Computed values

With GW (G₀W₀@r2SCAN), we obtain for triclinic Pb8S4Se3Te [P-1, No. 2] a calculated widest gap near the Fermi level of 0.782 eV and a calculated gap between filled and empty levels of 0.782 eV.

Calculations on ZrPd2Ag [P4/mmm] with PBEsol yield a density of states within about 0.2 eV of the Fermi level of 0.379 states/eV per atom, a mean Fermi velocity of 5.236 10⁵ m/s, a shear modulus (Hill average) of 51.38 GPa, a Young's modulus (Hill average) of 139.2 GPa, an elastic constant C11 of 198.3 GPa and an elastic constant C12 of 170.5 GPa.

With r2SCAN, we obtain for Cd replacing Ga (site 1 of 2) in tetragonal MgScGa6 [P4/mmm, No. 123] (1-in-24 replacement) a density of states within about 0.4 eV of the Fermi level of 0.374 states/eV per atom.

Calculations on N replacing B in CeCo4B4-type YRh4B4 (1-in-16 replacement) with PBEsol yield a substitution energy of 1.5 eV.

With PBEsol, we obtain for tetragonal Ni5SbGe2S8 [P-42m, No. 111] (middle dopant pair) a density of states within about 0.4 eV of the Fermi level of 0.699 states/eV per atom.

With HSEsol, we obtain for a (110) film of Pd3Te (about 14 Å thick) a density of states within about 0.2 eV of the Fermi level of 0.275 states/eV per atom.

With HSE06, we obtain for an orthorhombic TaNbSi(110) slab [Fmmm, No. 69] (6.6 Å thick film) a density of states within about 0.2 eV of the Fermi level of 0.561 states/eV per atom.

With r2SCAN, we obtain for Hg replacing Tl in trigonal CsTlTe [P3m1, No. 156] (1-in-9 replacement) a substitution energy of 0.6 eV.

Calculations on InAl2N3 [Cm] with PET-OMAD-S (machine-learned potential) yield a formation energy of -0.9 eV/atom.

Calculations on Mo replacing Co in inverse Heusler Mn2CoGe [F-43m, No. 216] (1-in-8 replacement) with PBEsol+DMFT yield a largest lasting moment of a d shell in the paramagnet of 2.760 μB and a largest instantaneous moment of a d shell of 3.091 μB.

Calculations on monoclinic In8Al8S15I [Cm, No. 8] with r2SCAN yield a density of states within about 0.4 eV of the Fermi level of 0.051 states/eV per atom.

With HSE06, we obtain for an orthorhombic MoPd2(110) slab [Cmcm, No. 63] (8.3 Å thick film) (remark: doubtful: it includes the strain energy of another functional's geometry) a surface energy of 2.8 J/m2.

Calculations on Zn substituting for Ge in V5B2Ge [Fmmm] (1 in 4) with HSE06 yield a substitution energy of 2.7 eV.

Calculations on a sheet of monoclinic Ca2MnBr6 [C2/m, No. 12] (number of layers: 1) with rVV10 yield a magnetic moment of 0.6 μB/atom.

Calculations on Hf replacing Mg in cubic MgO2 (1-in-8 replacement) with RS-DDH yield a calculated widest gap near the Fermi level of 5.434 eV and a calculated gap between filled and empty levels of 5.434 eV. Experimentally, MgO2 (Pa-3) has an optical gap of 4.41 eV (nanostructure, UV-Vis absorption).

With r2SCAN, we obtain for P replacing S (5-fold site) in triclinic CrV2S4 [P-1, No. 2] (1-in-16 replacement) (remark: doubtful: it includes the strain energy of another functional's geometry) a substitution energy of 0.7 eV.

Calculations on a monoclinic MgLu2TiO6(010) slab [P2_1/c, No. 14] (5.5 Å thick film) with PBEsol yield an electron affinity of 2.5 eV.

With PBEsol, we obtain for a half-Heusler NaCdAs(110) slab (18.4 Å thick film) a surface energy of 0.4 J/m2.

With r2SCAN, we obtain for the neutral Ba vacancy in cubic LiBa2PtO6 [Fm-3m, No. 225] (40-atom supercell) a density of states within about 0.4 eV of the Fermi level of 0.758 states/eV per atom.

Calculations on trigonal BaSrAg2Zn2 [P-3m1, No. 164] with MS1 (remark: doubtful: it includes the strain energy of another functional's geometry) yield a formation energy of -0.3 eV/atom.

With r2SCAN+SOC, we obtain for Sn replacing Al (site 3 of 4) in triclinic InGaAl4Sb6 [P1, No. 1] (1-in-8 replacement) a calculated widest gap near the Fermi level of 0.237 eV and a calculated gap between filled and empty levels of 0.000 eV.

With rev-vdW-DF2, we obtain for Si replacing Sb (site 3 of 3) in monoclinic BiSb3Se6 [Cm, No. 8] (1-in-9 replacement) (remark: doubtful: the moment doesn't fit the electron count, so bands are partly filled on this k-mesh) a calculated gap between filled and empty levels of 0.000 eV.

Calculations on a hexagonal TaWGe(10-10) slab [P-62m, No. 189] (12.2 Å thick film) with optB88-vdW yield a calculated band gap of 0.0 eV.

Calculations on Br replacing Cl in monoclinic CdC4N2H4Cl2 [C2/m, No. 12] (1-in-4 replacement) with GW (G₀W₀@r2SCAN) yield a calculated widest gap near the Fermi level of 5.168 eV and a calculated gap between filled and empty levels of 5.168 eV.